Calculated properties

formula; space group; experiment; theory; remark; result
film of tetragonal TiAl₃(001) on monoclinic Sc₂Si₂O₇(110); -; -; r²SCAN+rVV10; -; "shortest distance across 2.00 Å; interface dipole 0.830 eV"
tetragonal Bi₂Nb₂O₉Pb; -; volume = 13.78 Å³/atom (diffraction); r²SCAN; -; volume 13.5 Å³ per atom
Ge/Si₁₋ₓGeₓ (x = 0.71875) heterostructure, pseudomorphic on Ge(001); -; -; HSE06+SOC; -; "electron barrier from the first layer into the second -0.114 eV; hole barrier from the first layer into the second 0.172 eV; calculated first layer's gap 0.716 eV; calculated second layer's gap 0.774 eV"
film of monoclinic SrBiO₃(10-1) on cubic AlSb(110); -; -; r²SCAN+rVV10; -; "work of separation 2.29 J/m²; shortest distance across 1.72 Å; interface dipole -1.26 eV"
film of body-centered cubic Ra(100) on tetragonal YSi₂(001); -; -; r²SCAN+rVV10; -; "work of separation 1.29 J/m²; shortest distance across 3.31 Å; contact potential -2.18 eV"
tetragonal MgF₂(101) on orthorhombic PtF₄(100), fit 2; -; -; r²SCAN+rVV10 with HSE06 band edges; -; "valence offset (film less substrate) -1.95 eV; conduction offset (film less substrate) 4.38 eV"
film of tetragonal SrS₂(112) on orthorhombic SrBi₂Ta₂O₉(100); -; -; r²SCAN+rVV10; -; "shortest distance across 2.38 Å; interface dipole -1.35 eV"
orthorhombic LaInO₃(110) on hexagonal MoSe₂(0001); -; -; r²SCAN+rVV10 with HSE06 band edges; -; "valence offset (film less substrate) -0.830 eV; conduction offset (film less substrate) 2.12 eV"
bilayer with CaFI on top of MgPSe₃; -; -; r²SCAN+rVV10 with HSE06 band edges; -; electron barrier from the lower sheet into the upper 1.76 eV
film of rhombohedral CaCO₃(10-14) on orthorhombic SrCO₃(100); -; -; r²SCAN+rVV10; -; "work of separation 0.884 J/m²; shortest distance across 2.38 Å; interface dipole 0.204 eV"
Aurivillius-phase Bi₂Nb₂O₉Sr; Cmc2₁, #36; band gap = 3.43 eV (powder, UV-visible absorption edge); an optimally tuned hybrid with spin-orbit coupling; -; calculated band gap 4.05 eV
film of bct In(001) on tetragonal Fe₂B(001), fit 3; -; -; r²SCAN+rVV10; -; "work of separation 1.83 J/m²; shortest distance across 2.36 Å; contact potential -1.55 eV"
bilayer with ZrNCl on top of MoSi₂N₄; -; -; r²SCAN+rVV10 with HSE06 band edges; -; electron barrier from the lower sheet into the upper -0.978 eV
P212121 BaGeO3(001) on I-42m Cu2ZnSiTe4(001); -; -; r²SCAN+rVV10; -; "work of separation 0.604 J/m²; shortest distance across 1.96 Å; interface dipole -1.39 eV"
bilayer with ScOBr on top of HfS₂; -; -; r²SCAN+rVV10 with HSE06 band edges; -; electron barrier from the lower sheet into the upper 1.61 eV
TaN(100)/1L-TiS₃; -; -; r²SCAN+rVV10 with HSE06 band edges; "the sheet didn't stay whole; this method failed a lab check: a barrier's change between two contacts, against spectra"; "electron barrier 0.00671 eV; hole barrier 1.11 eV"